Simulation summary

Experiment gives In2O3 (R-3c) a volume of 12.61 Å³/atom (diffraction). DFT (PBE) predicts that rhombohedral In2O3 has a volume of 13 Å³ per atom.
revPBE+D3(BJ) gives SnSiO4 (P2, No. 3) (at 3 gigapascals) a volume of 13 Å³ per atom.
GFN1-xTB (tight binding) predicts that Ga6PN5 (P31m, No. 157) has a volume of 14 Å³ per atom.
PBE+rVV10L predicts that Ba2GaTaO6 (P4/mmm, No. 123) ((100)-plane biaxial strain: +1.2%) has a volume of 14 Å³ per atom.
As measured, Ti (P63/mmc) at ambient pressure has a volume of 17.64 Å³/atom (diffraction). DFT (PBE) predicts that Ti (P6/mmm, No. 191) (at 6 gigapascals) has a volume of 16 Å³ per atom.
Experimentally, NiSi2 (Fm-3m) has a volume of 13.17 Å³/atom (diffraction). PET-MAD-S 1.6 (machine-learned potential) predicts that CaF2-type NiSi2 has a volume of 13 Å³ per atom.
MACE-MPA-0 (machine-learned potential) predicts that CdZn3SeTe3 (P3m1) (at 3 GPa) has a volume of 28 Å³ per atom.
MACE-MPA-0 (machine-learned potential) gives TaV2N3 (P-6m2, No. 187) a volume of 10 Å³ per atom.